First-principles data

We ran PET-OMAD-S (machine-learned potential) on Pb₃Sn₂Se₂Te₃ (space group Imm2, No. 44) and found that its minimum optical phonon frequency ω_min at the Γ point (imaginary modes negative) is -65.52 cm-1.

When WMoO₅ (space group Amm2, No. 38) is calculated with HSE06, the theoretical Eg is 0.00 eV.

We ran r2SCAN on ordered WRu₃Si₀.₅Ge₁.₅ (space group I4mm, No. 107) and found that its V/N is 13.7 Å3/atom.

We ran PBEsol on AlB2-type MnB2 (space group P6/mmm) (+2.25% shear strain between [1-100] and [0001]) and found that its density of electronic states g(E) within roughly 0.4 eV on either side of the Fermi level is 0.272 states/eV per atom, its strain energy Es is 1.801 meV per atom and its shear stress component is 3.460 GPa.

We ran PBEsol on Cd₂Zn₄NiTi (space group P4/mmm, No. 123) (on the lattice of MnNiZn4Cd2) and found that its mean nearest-neighbour (NN) spacing is 2.688 angstrom and its mean distance between the titanium site and the 12 closest atoms is 2.777 angstrom.

When W₁₇O₄₇ (space group P2/m, No. 10) is calculated with PBEsol, the V/N is 13.4 Å3/atom. As measured, it has a volume of 13.41 Å³/atom (diffraction).

When Au₃Cu₂Sb (space group Cmmm, No. 65) is calculated with HSE12s, the V/N is 17.0 Å3/atom.

We ran vdW-DF-cx on InCuPdTa (space group F-43m, No. 216) and found that its formation enthalpy is -0.06 eV/atom.

We ran DSH on InScTeS₅ (space group P1, No. 1) and found that its theoretical smallest direct gap is 2.952 eV.

When Zn₃Mg₃S₅Se (space group P1, No. 1) (+2.4% uniaxial strain along [100]) is calculated with r2SCAN, the electron band mass is 0.23 mₑ.

When hexagonal NiCsF₃ (space group P6₃/mmc, No. 194) (no spin) is calculated with r2SCAN, the total energy minus that of the run with ferromagnetic starting moments is 2147 meV per Ni atom.

We ran PBEsol on ordered K₀.₅Na₀.₅AlGe (space group P4mm, No. 99) (remark: without LO-TO splitting) and found that its top zone-centre optical mode is 321 cm-1.

We ran SevenNet-0 (machine-learned potential) on Al₈W (space group I4/mmm, No. 139) (remark: doubtful: it relaxed to a cell whose proportions differ from the given one's by over 8%) and found that its minimum optical phonon frequency ω_min at the Γ point (imaginary modes negative) is 93.38 cm-1.

When GeH₃BCl₅NSi (space group P2₁/m, No. 11) is calculated with GLLB-SC, the electron band mass is 3.33 mₑ.

When TaW₃B₄ (space group Amm2, No. 38) (+3% biaxial strain in the (100) plane) is calculated with PBEsol, the density of electronic states g(E) within roughly 0.2 eV on either side of the Fermi level is 0.351 states/eV per atom, the strain energy Es is 34.71 meV per atom and the direction-averaged in-plane stress σip (positive for tension) is 16.68 GPa.

When Si₅C₃ (space group P-4m2, No. 115) (at 3 GPa) is calculated with HSE06 (remark: doubtful), the density of electronic states g(E) within roughly 0.2 eV on either side of the Fermi level is 0.159 states/eV per atom.

We ran AM05 on Na₆Si₂O₇ (space group C2/m, No. 12) and found that its theoretical Eg is 2.88 eV.

When C₁₀H₆Cl₂N₂S₂ (space group P-1, No. 2) (at 1 GPa) is calculated with LDA, the electron band mass is 0.91 mₑ.

When Sc₂Ba₂O₅ (space group C2/m, No. 12) is calculated with MACE-MPA-0 (machine-learned potential), the V/N is 17.2 Å3/atom.

When LiHg2TlTe4 (space group Ama2) is calculated with PET-OMAD-S (machine-learned potential), the V/N is 33.8 Å3/atom.

We ran HSE06 on W2S3I2Br2 (space group P1) and found that its theoretical Eg is 0.00 eV.

We ran r2SCAN on RbNaCdTe2 (space group Cm) (remark: doubtful) and found that its hole effective mass mh* harmonically averaged over directions is 0.680 mₑ.

When SnCd2S2Se (space group I4mm) is calculated with MACE-MPA-0 (machine-learned potential), the bulk modulus is 53 GPa.

We ran r2SCAN on In₂CaSb (space group P4/mmm, No. 123) (remark: doubtful) and found that its Fermi velocity averaged over the Fermi surface is 8.039 10⁵ m/s.